SnPbSb2O4ICl in Cm, #8, m/n superlattice, m = 2, n = 2 | HSE06 | E_form: -1.14 eV atom⁻¹
Ta3Fe in Cmcm, #63 | r²SCAN | E_form: 0.12 eV atom⁻¹
Nb2MoRu4Ag in P4/mmm, #123 | PET-MAD-S 1.6 (machine-learned potential) | atomic volume: 15.3 A^3/atom
CoPdMnNi in P3m1, 3 + 3 superlattice | SevenNet-l3i5 (machine-learned potential) | incompressibility: 250 GPa
Co4Ag2AlSn in P4/mmm, #123, m/n superlattice, m = 1, n = 1 | LDA | near-Fermi-level density of states (DOS, window half-width ≈ 0.4 eV): 1.011 states/eV per atom | degree of spin polarisation around EF: -35.72 % | largest local magnetic moment (spin contribution): 0.651 Bohr magnetons
MgAu3 in Pmmn, #59 | r²SCAN | atomic volume: 17.3 A^3/atom; vs experiment: MgAu3 (Cmcm): volume 16.92 Å³/atom (diffraction)
Zr2Mn2Zn6CuHg in R3m, 1 + 1 superlattice | HSE06 | net spin moment: 0.27 μB per atom
V2InC in P63/mmc | MACE-MPA-0 (machine-learned potential) | atomic volume: 13.5 A^3/atom
SrCaO2 in R-3m, 1 + 1 superlattice | r²SCAN | electron band mass: 0.54 mₑ
HfFeZn2Ag2 in P-4m2, #115, m/n superlattice, m = 2, n = 2 | HSE06 | E_form: 0.10 eV atom⁻¹
Ni3GeTe2, nanosheet | MS-B86bl | near-Fermi-level density of states (DOS, window half-width ≈ 0.2 eV): 0.519 states/eV per atom
Sc6HfZr in P-1, #2, m/n superlattice, m = 2, n = 2 | r²SCAN | mass density: 4.616 g/cm^3 | mean nearest-neighbour (NN) spacing: 3.142 Å | a: 6.565 Å | cell parameter along the b axis: 7.683 Å | unit-cell parameter c: 7.739 Å | average nearest-neighbor distance around Zr (CN = 12): 3.227 Å
tin antimonide (SnSb) in Pmna, #53, m/n superlattice, m = 4, n = 4 | LDA | near-Fermi-level density of states (DOS, window half-width ≈ 0.4 eV): 0.465 states/eV per atom
YSiGe in I-4m2, #119, m/n superlattice, m = 1, n = 1 | r2SCAN+SOC | near-Fermi-level density of states (DOS, window half-width ≈ 0.4 eV): 0.341 states/eV per atom
Zr2Fe7 in C2/m, #12 | r²SCAN | near-Fermi-level density of states (DOS, window half-width ≈ 0.4 eV): 0.610 states/eV per atom | degree of spin polarisation around EF: -22.87 % | largest local magnetic moment (spin contribution): 2.553 Bohr magnetons
CaMnSbH in P4/nmm, #129 | LDA (remark: not the ground state; doubtful: it includes the strain energy of another functional's geometry) | E_form: -0.47 eV atom⁻¹